* tetragonal VFeNiSi (I-4m2, tetragonal), at p = 16 GPa: DFT-PBE a-axis lattice constant 3.996 Å, lattice parameter c 5.392 Å, density ρ 7.468 g/cm3, average nearest-neighbor distance 2.410 Å
* orthorhombic WAl2B2 (Imm2, orthorhombic): DFT-r2SCAN (remark: doubtful: it includes the strain energy of another functional's geometry) formation energy from the elements 0.10 eV atom⁻¹
* monoclinic RuCo2Cu (C2/m, monoclinic), +1.2% uniaxial deformation along [010]: DFT-PBEsol (remark: not the ground state) distance from Ru to its farthest first-shell neighbor 2.560 Å, average transverse strain -0.444 %
* orthorhombic Ga3AlN4 (Amm2, orthorhombic), -1% uniaxial deformation along [010]: DFT-r2SCAN mh* (harmonic average over directions) 0.492 m_0, E_strain 1.080 meV per atom, σ_uniaxial (tensile > 0) -3.028 GPa
* trigonal Ge4PbC3 (P3m1, trigonal): DFT-PBE formation energy from the elements 0.83 eV atom⁻¹
* HfSc3N4 (Pm-3m): PET-OMAD-S (machine-learned potential) formation energy from the elements -2.13 eV atom⁻¹
* tetragonal Sr2ScNbO6 (I4/mmm, tetragonal): DFT-PBE (remark: doubtful: it includes the strain energy of another functional's geometry) energy relative to the Amm2 ordering -31.35 meV per atom
* rhombohedral LiGaTe2 (lithium gallium telluride) (R3m, rhombohedral): DFT-PBE formation energy from the elements -0.55 eV atom⁻¹
* tetragonal CeO2 (ceria) (P4_2/mnm, tetragonal): DFT-r2SCAN calculated bandgap 2.25 eV; vs experiment: CeO2 (fluorite, Fm-3m): band gap = 3.23 eV (diffuse reflectance)
* L12 Fe3Pt, at p = 6 GPa: MACE-MPA-0 (machine-learned potential) (remark: without LO-TO splitting) maximum zone-center phonon frequency (no LO-TO splitting) 227 cm^-1
* tetragonal RbLaHf2O6 (P4/mmm, tetragonal): SevenNet-l3i5 (machine-learned potential) polycrystalline shear modulus in the Voigt-Reuss-Hill approximation 89.90 GPa, Hill Young's modulus EH 228.1 GPa, elastic constant C11 301.4 GPa, elastic constant C12 77.44 GPa, elastic constant C13 95.88 GPa, elastic constant C33 344.8 GPa
* Sb4SeTe5, free-standing 2D crystal, in-plane strain: +1%, biaxial: RPBE EA 4.20 eV
* monoclinic Fe3Co2Ni (P2/m, monoclinic): MACE-MPA-0 (machine-learned potential) polycrystalline shear modulus in the Voigt-Reuss-Hill approximation 78.25 GPa, Hill Young's modulus EH 206.6 GPa, Poisson's ratio (Voigt–Reuss–Hill average) 0.320, polycrystalline longitudinal sound velocity 6.028 km s⁻¹, polycrystalline transverse sound velocity 3.100 km s⁻¹, Debye temperature derived from elastic moduli 455.4 K
* hexagonal LiZn3B (P6/mmm, hexagonal), at p = 6 GPa: DFT-PBE volumetric change -7.363 %
* HfTaSSe3, sheet, +1.6% biaxial strain in its plane: DFT-PBEsol electronic density of states near the Fermi level (within about 0.2 eV) 0.350 states/eV per atom, E_strain 5.620 meV per atom, average in-plane stress σ2D (+ tensile, − compressive) 1.493 N/m
* orthorhombic NbTaV2Si4 (Pmmm, orthorhombic), cell parameters taken from HfTaV2Si4: DFT-PBEsol average nearest-neighbor distance 2.534 Å, average distance from the Nb site to its 12 nearest neighbors 2.765 Å
* monoclinic Pb2CGe (Cm, monoclinic): r²SCAN+D3(BJ) (remark: doubtful: it includes the strain energy of another functional's geometry) formation energy from the elements 0.93 eV atom⁻¹
* orthorhombic InAl4As4Sb (Imm2, orthorhombic): DFT (LDA) formation energy from the elements -0.33 eV atom⁻¹
* double perovskite Na2LiAlH6: GW (G0W0 from PBE) calculated bandgap 4.93 eV
* monoclinic CaZrCd4Sb4 (P2/m, monoclinic), biaxially strained by -0.5% in the (001) plane: DFT-PBE calculated bandgap 0.00 eV
* tetragonal CdZnC4N4S4 (I-4, tetragonal), -1.2% uniaxial deformation along [001]: DFT-PBEsol volume per atom 20.2 Å³/atom
* SiTe2 (P-3m1): vdW-DF-C09 lowest optical phonon frequency at Γ (imaginary shown as negative) 83.21 cm^-1
* ZrSnSe4, free-standing 2D crystal, in-plane strain: +0.8%, biaxial: PET-OMAD-S (machine-learned potential) E_strain 1.114 meV per atom, average in-plane stress σ2D (+ tensile, − compressive) 0.529 N/m
* orthorhombic In2AlN3 (Immm, orthorhombic), cell parameters taken from Sc2AlN3: DFT-PBEsol polycrystalline shear modulus in the Voigt-Reuss-Hill approximation 157.1 GPa, Hill Young's modulus EH 398.7 GPa
* trigonal YAlN2 (P3m1, trigonal): optB88-vdW compression modulus 130 GPa
* rhombohedral Sn3PtS8 (R-3m, rhombohedral), biaxially strained by -0.8% in the (0001) plane: DFT-PBE calculated bandgap 0.99 eV
* orthorhombic Ca3Y3Sn2 (Pmmm, orthorhombic): DFT-PBEsol density ρ 4.565 g/cm3, average nearest-neighbor distance 3.378 Å, a-axis lattice constant 4.735 Å, lattice parameter b 4.819 Å, lattice parameter c 9.953 Å, average distance from the Y site to its 12 nearest neighbors 3.418 Å
* Hf2TiS6 (C2/m), -1% biaxial strain in the (001) plane: DFT (LDA) E_strain 2.387 meV per atom, mean in-plane stress σ∥ (positive = tensile) -1.980 GPa
* monoclinic W2Mo2Se3Te5 (Pm, monoclinic): PBE+D3(BJ) volume per atom 23.0 Å³/atom
* Ca2CoSi2O7 (P-421m), spins ferromagnetic: DFT (LDA) net magnetization 0.25 μ_B/atom
* trigonal GaAl2 (P-3m1, trigonal): DFT-PBE a-axis lattice constant 2.892 Å, lattice parameter c 7.086 Å, density ρ 4.000 g/cm3, average nearest-neighbor distance 2.872 Å
* tetragonal Pb2Si3Ge5 (I-4m2, tetragonal): DFT-PBEsol density ρ 5.749 g/cm3, average nearest-neighbor distance 2.485 Å, a-axis lattice constant 4.101 Å, lattice parameter c 29.60 Å, average distance from the Pb site to its 4 nearest neighbors 2.672 Å